{"formula": "BaPbSn2O6", "sg": "No. 123", "xc": "SCAN", "computed bandgap energy [eV]": 1.9}
{"formula": "SnGeO4", "sg": "Pnc2", "case": "-3% biaxial strain in the (001) plane", "xc": "DFT (r2SCAN)", "computed bandgap energy [eV]": 2.5}
{"formula": "Ba2TiPbO6", "sg": "No. 123", "case": "P = 10 GPa", "xc": "DFT (PBE)", "computed bandgap energy [eV]": 0.4}
{"formula": "Al7Te10", "sg": "No. 155", "case": "biaxial ε∥ = +1%, (10-10) plane", "xc": "DFT (LDA)", "remark": "doubtful: the k-points may have missed a band edge, or a crossing of bands", "computed bandgap energy [eV]": 1.3}
{"formula": "LuTaO4", "sg": "No. 115", "case": "P = 3 GPa", "xc": "mBJ", "computed bandgap energy [eV]": 4.0}
{"formula": "FeCo2Ni4Au", "sg": "No. 25", "case": "under biaxial strain of +2% in the (100) plane, other dimensions fixed", "xc": "DFT (PBEsol)", "computed bandgap energy [eV]": 0.0}
{"formula": "Sr2BiTaO6", "sg": "No. 148", "xc": "optB88-vdW", "computed bandgap energy [eV]": 2.6}
{"formula": "ZrSnSi2O8", "sg": "No. 71", "xc": "PW91", "computed bandgap energy [eV]": 2.5}
{"formula": "TiSiO4", "sg": "No. 65", "xc": "DFT (LDA)", "computed bandgap energy [eV]": 1.0}
{"formula": "Ga2Al2P3As", "sg": "Amm2", "xc": "DFT (PBE)", "computed bandgap energy [eV]": 1.4}
{"formula": "W4Se3Te5", "sg": "Pm", "xc": "HSE06@PBE", "computed bandgap energy [eV]": 1.2}
{"formula": "Pt", "sg": "No. 225", "case": "P = 8 GPa", "xc": "rev-vdW-DF2", "computed bandgap energy [eV]": 0.0, "measured": "Pt (Fm-3m) at ambient pressure: band gap 0 eV (a metal, no gap)"}